Simulation summary

Experiment gives BiOCl (P4/nmm) a volume of 18.49 Å³/atom (293 K, diffraction). HSE06 hybrid DFT gives bismoclite (BiOCl) [P4/nmm] an average volume per atom of 19.9 A^3/atom.

r2SCAN+rVV10 predicts that Nb1 O10 P1 V2 [P4/n] has an average volume per atom of 11.8 A^3/atom.

r2SCAN+rVV10 predicts that Rb2O2 (rubidium peroxide) [P-62m] has an average volume per atom of 20.4 A^3/atom.

r2SCAN+rVV10 gives RbAu3Te2 [P-3m1] an average volume per atom of 31.9 A^3/atom.

r2SCAN meta-GGA predicts that C1 Hg1 N1 S1 [Pnnm] has an average volume per atom of 22.4 A^3/atom.

r2SCAN+rVV10 gives MgGa2Te2S2 [R-3m] an average volume per atom of 25.9 A^3/atom.

r2SCAN+U predicts that Co1 F5 Li3 [P-1] has an average volume per atom of 9.8 A^3/atom.

r2SCAN meta-GGA predicts that CsGaH3 [C2/m] has an average volume per atom of 22.9 A^3/atom.

r2SCAN+rVV10 gives KNa2VO4 [I-42m] (no spin) an average volume per atom of 14.6 A^3/atom.

r2SCAN+rVV10 gives Bi1 Li1 Sr1 [Pnma] an average volume per atom of 28.6 A^3/atom.

In the lab, Au1 I1 Te1 (P21/c) shows a volume of 32.36 Å³/atom (diffraction). optB86b-vdW gives Au1 I1 Te1 [P21/c] an average volume per atom of 33.5 A^3/atom.

r2SCAN meta-GGA predicts that Hf2NiRh4Pt [P4/mmm] has an average volume per atom of 14.8 A^3/atom.

As measured, AgNbO3 (Pbcm) has a volume of 12.15 Å³/atom (292 K, diffraction). r2SCAN+rVV10 gives AgNbO3 (silver niobate) [R3c] an average volume per atom of 12.1 A^3/atom.

r2SCAN meta-GGA predicts that B1 Cl1 O4 Sr1 [Cm] has an average volume per atom of 15.9 A^3/atom.

r2SCAN meta-GGA gives Ag4 S7 Te1 [Pm] an average volume per atom of 21.3 A^3/atom.

r2SCAN meta-GGA gives PtBiSb [P213] an average volume per atom of 24.4 A^3/atom.